First-principles data

| compound | space group | case | method | remark | result | expt. |
|---|---|---|---|---|---|---|
| Ta5W3 | Cmmm | - | EAM (force field) | - | bulk modulus B<sub>0</sub> 230 GPa | - |
| ZrAuGa | F-43m | - | LMBJ | - | calculated E<sub>gap</sub> 0.68 eV | - |
| Pd2CuSn4 | R-3m | +1.8% shear strain between [0001] and [1-100] | PBEsol | without LO-TO splitting | top zone-centre optical mode 222 1/cm | - |
| AuAs | P-3m1, #164 | - | r²SCAN | - | product of resistivity and electron mean free path along the c direction 16.56 10⁻¹⁶ Ω m² | - |
| VO | P-62m, #189 | - | PBEsol | - | DOS near E<sub>F</sub> (about ±0.2 eV) 1.044 states/eV per atom; spin polarisation near the Fermi level 21.51 %; largest atomic spin magnetic moment 0.701 Bohr magnetons | - |
| LiSrCuF6 | P312 | - | WC | doubtful: it includes the strain energy of another functional's geometry | formation enthalpy -2.56 eV atom⁻¹ | - |
| zinc-blende BP | F-43m, #216 | biaxially strained by -3% in the (110) plane | GFN1-xTB (tight binding) | - | volume per atom 11.4 A^3/atom | unstrained BP (F-43m): volume 11.68 Å³/atom (diffraction) |
| NbAu<sub>2</sub> | I4/mmm, #139 | - | BLYP | - | volume per atom 19.0 A^3/atom | NbAu2 (P6/mmm): volume 16.69 Å³/atom (diffraction) |
| Sc<sub>3</sub>AgZn<sub>3</sub>Si<sub>2</sub> | P-62m, #189 | - | PBEsol | - | bulk modulus B<sub>0</sub> 108 GPa | - |
| GaCl<sub>2</sub>I | C2/m, #12 | - | evGW0@r2SCAN | - | calculated minimum direct band gap 6.110 eV | - |
| MgSn<sub>5</sub> | Cmmm, #65 | - | BEEF-vdW | - | formation enthalpy 0.03 eV atom⁻¹ | - |
| Cs<sub>2</sub>Ac<sub>2</sub>SeS<sub>3</sub> | Pm, #6 | -0.8% strain applied along the [100] axis | DD-RSH-CAM | - | calculated E<sub>gap</sub> 4.26 eV | - |
| CdCN<sub>2</sub> | R-3m, #166 | sheared by +1.2% between the [11-20] and [1-100] axes | LDA | without LO-TO splitting | top zone-centre optical mode 2057 1/cm | - |
| MoB3 | R-3m | - | optB88-vdW | - | volume per atom 9.3 A^3/atom | - |
| WMo2C3 | Cm | - | PBEsol | - | DOS near E<sub>F</sub> (about ±0.2 eV) 0.195 states/eV per atom; modulus of rigidity (Hill average) 270.2 GPa; E<sub>Hill</sub> 656.9 GPa; unscreened plasma energy averaged over polarisation directions 3.946 eV; directionally averaged resistivity–mean free path product 18.30 10⁻¹⁶ Ω m²; ν<sub>VRH</sub> 0.216 | - |
| Zn<sub>2</sub>SeTe | I-42d, #122 | - | WC | doubtful: it includes the strain energy of another functional's geometry | total energy with respect to the P3m1 structure -20.92 meV atom⁻¹ | - |
| Fe<sub>6</sub>ZnGe | P4/mmm, #123 | biaxially strained by -1.6% in the (001) plane | r²SCAN | - | lowest optical-branch frequency at the BZ center (negative for an imaginary mode) 148.6 1/cm | - |
| CsRbAu2O4 | Amm2 | at 2 GPa | DD-r2SCANH | - | calculated E<sub>gap</sub> 4.65 eV | - |
| Ti<sub>3</sub>NbRu | R3m, #160 | - | MS0 | - | volume per atom 16.1 A^3/atom | - |
| MgHfF<sub>6</sub> | Fm-3m, #225 | - | PBEsol | without LO-TO splitting | top zone-centre optical mode 656 1/cm | - |
| MgCdHgCuO<sub>4</sub> | Cm, #8 | - | PET-OMat-S (machine-learned potential) | - | bulk modulus B<sub>0</sub> 79 GPa | - |
| V2W3 | R-3m | - | LDA+SOC | - | DOS near E<sub>F</sub> (about ±0.2 eV) 0.565 states/eV per atom | - |
| ZnPbF<sub>6</sub> | R-3, #148 | +3% strain applied along the [1-100] axis | PBEsol | - | lowest optical-branch frequency at the BZ center (negative for an imaginary mode) 98.02 1/cm | - |
| Mg4SSe3 | Pm-3m | +0.8% uniaxial strain along [110] | BLYP | - | ΔE vs. the undeformed cell 0.451 meV atom⁻¹; σ<sub>uniaxial</sub> (tensile > 0) 0.828 GPa | - |
| PdAl<sub>2</sub> | Fm-3m, #225 | biaxially strained by +2.4% in the (001) plane | optB88-vdW | without LO-TO splitting | top zone-centre optical mode 285 1/cm | - |
| LaNiSn<sub>2</sub>Ge | I4mm, #107 | - | MACE-MPA-0 (machine-learned potential) | - | elastic stiffness coefficient c<sub>44</sub> 19.69 GPa; ν<sub>VRH</sub> 0.338; polycrystalline longitudinal elastic wave velocity v<sub>l</sub> 3.707 km/s; aggregate shear-wave velocity V<sub>S</sub> 1.833 km/s; θ<sub>D</sub> from elastic constants 216.7 K | - |
| GeSn<sub>6</sub>C | P3m1, #156 | biaxially strained by +2.4% in the (0001) plane | r²SCAN | - | DOS near E<sub>F</sub> (about ±0.2 eV) 0.286 states/eV per atom; ΔE vs. the undeformed cell 9.742 meV atom⁻¹; mean in-plane stress σ<sub>∥</sub> (positive = tensile) 2.232 GPa | - |
| RbCrF6 | R-3 | -2.4% biaxial strain in the (0001) plane | HSE06 | - | calculated E<sub>gap</sub> 2.90 eV | - |
| rhombohedral BiAlO3 | R3c | +6.75% shear strain between [1-100] and [11-20] | r²SCAN | - | ΔE vs. the undeformed cell 15.80 meV atom⁻¹; shear stress σ<sub>s</sub> 6.703 GPa | - |
| Zr3C2 | P-3m1 | +0.75% biaxial strain in the (11-20) plane | r²SCAN | - | unit-cell parameter a 3.365 Å; lattice parameter c 8.161 Å; theoretical density 6.213 g/cm^3; avg. NN distance r<sub>NN</sub> 2.286 Å; minimum distance from C to its nearest neighbors 2.259 Å; longest C–neighbour distance in the first coordination sphere 2.407 Å | - |
| GaB<sub>3</sub>Sb<sub>3</sub>As | Pmm2, #25 | - | vdW-DF3-opt1 | - | hole effective mass m<sub>h</sub>* harmonically averaged over directions 0.181 m₀ | - |
| Ba6Sr2CaZn3 | Cmm2 | - | r2SCAN+SOC | - | volume per atom 45.3 A^3/atom | - |